- Ge (P-3m1): r²SCAN cell parameter a 3.995 angstrom, c 6.594 angstrom
- Nb₄Ru₅Ni (C2/m, monoclinic): r²SCAN cell parameter a 14.30 angstrom, b-axis lattice constant 4.220 angstrom, c 5.339 angstrom, crystal density 10.27 g/cm³, mean nearest-neighbour (NN) spacing 2.611 angstrom, ∠(a, c) of the conventional cell 110.1 deg
- LuAuAl (P31m, trigonal), Hf at the Lu position, substitution level 1/9: r²SCAN cell parameter a 7.105 angstrom, c 4.033 angstrom, average distance from the dopant site to its 11 nearest neighbors 3.059 angstrom, volume change per atom -1.024 %
- Y₅Ni₂As (Fmmm, orthorhombic): r²SCAN cell parameter a 10.66 angstrom, b-axis lattice constant 10.66 angstrom, c 12.97 angstrom
- BiTeO₄ (P1, triclinic), Sb at the Te position (3-fold site), substitution level 1/8: r²SCAN cell parameter a 5.623 angstrom, b-axis lattice constant 6.975 angstrom, c 9.994 angstrom, average distance from the dopant site to its 3 nearest neighbors 2.002 angstrom, volume change per atom -0.120 %
- Sn₃Ge₂ (Cm, monoclinic): r²SCAN cell parameter a 10.92 angstrom, b-axis lattice constant 5.491 angstrom, c 8.376 angstrom
- CaLa₂ThN₄ (I4/mmm, tetragonal): HSE06 cell parameter a 5.136 angstrom, c 10.68 angstrom, crystal density 7.144 g/cm³, mean nearest-neighbour (NN) spacing 2.510 angstrom, shortest interatomic contact 2.403 angstrom
- Ba₂PtSi (Amm2, orthorhombic), Ge at the Si position, substitution level 1/8: r²SCAN cell parameter a 4.537 angstrom, b-axis lattice constant 5.119 angstrom, c 10.84 angstrom, average distance from the dopant site to its 2 nearest neighbors 2.534 angstrom, volume change per atom 0.262 %
- BeCdZn2S4 (R3m): r²SCAN cell parameter a 3.788 angstrom, c 37.86 angstrom
- UTcC₂ (Pnma, orthorhombic): r²SCAN cell parameter a 5.589 angstrom, b-axis lattice constant 3.155 angstrom, c 11.01 angstrom, crystal density 12.31 g/cm³, mean nearest-neighbour (NN) spacing 2.169 angstrom, shortest interatomic contact 2.091 angstrom [measured: a = 5.4, b = 3.22, c = 10.9 Å (on the paper's own axes)]
- Ti₅Si₄ (P4₁2₁2, tetragonal), As at the Si position (site 2 of 2), substitution level 1/16: r²SCAN cell parameter a 6.689 angstrom, c 12.17 angstrom, average distance from the dopant site to its 9 nearest neighbors 2.664 angstrom, volume change per atom 0.211 %
- CsPdCl₃ (Ibam, orthorhombic), Au at the Pd position, substitution level 1/8: PBEsol cell parameter a 10.49 angstrom, b-axis lattice constant 13.59 angstrom, c 8.752 angstrom, average distance from the dopant site to its 4 nearest neighbors 2.407 angstrom, volume change per atom 0.527 %